Calculated properties

| Compound | Symmetry | experiment | Functional | Volume [Å³/atom] |
|---|---|---|---|---|
| AgAsOSe | P21 | - | DFT (r2SCAN) | 21.1 |
| Y$_5$Mg$_8$Cu$_5$ | Pmma | - | DFT (r2SCAN) | 21.6 |
| K2CuAs | Cmcm | - | r2SCAN+rVV10 | 27.1 |
| Rb2US3 | C2/m | - | r2SCAN+rVV10 | 29.6 |
| ScZrAu2Zn2 | P-3m1 | - | DFT (r2SCAN) | 17.7 |
| Ta$_4$Nb$_5$Rh | P4/mmm | - | DFT (r2SCAN) | 17.6 |
| HfTi5Ru6 | Immm | - | DFT (r2SCAN) | 14.8 |
| C6H16O4SSn | P-1 | volume = 9.75 Å³/atom (150 K, diffraction) | r2SCAN+rVV10 | 9.3 |
| K$_3$PbMg$_2$Cl$_9$ | P-3m1 | - | r2SCAN+rVV10 | 27.6 |
| Mn$_7$SnN$_2$ | P4/mmm | - | DFT (r2SCAN) | 13.1 |
| BaCuSb$_2$ | Cmcm | - | r2SCAN+rVV10 | 27.4 |
| Sc$_2$PtAu | Amm2 | - | DFT (r2SCAN) | 19.2 |
| KLiICl | P3m1 | - | r2SCAN+rVV10 | 32.7 |
| TaMnRu$_2$ | P4/mmm | - | DFT (r2SCAN) | 14.8 |
| Sr$_3$Ca$_2$Si$_2$N$_6$ | C2/c | - | DFT (r2SCAN) | 15.6 |
| PrZn$_3$As$_3$ | P6$_3$/mmc | - | DFT (r2SCAN) | 22.2 |
| La4Co2Ag5 | P2/m | - | DFT (r2SCAN) | 24.0 |
| Rb$_2$CuGeCl$_5$ | Cmc2$_1$ | - | r2SCAN+rVV10 | 26.7 |
| VFe$_5$Pt$_6$ | Cmmm | - | DFT (r2SCAN) | 14.0 |
| Zr$_4$FeZn$_3$ | P4/mmm | - | DFT (r2SCAN) | 17.9 |
| FrK4Cl5 | Immm | - | r2SCAN+rVV10 | 33.3 |
| TiCo$_2$Ga$_5$ | I4/mmm | - | DFT (r2SCAN) | 13.6 |
| BaLa$_2$In$_6$ | P6/mmm | - | DFT (r2SCAN) | 29.8 |
| Ta2Nb5W5 | C2/m | - | DFT (r2SCAN) | 17.0 |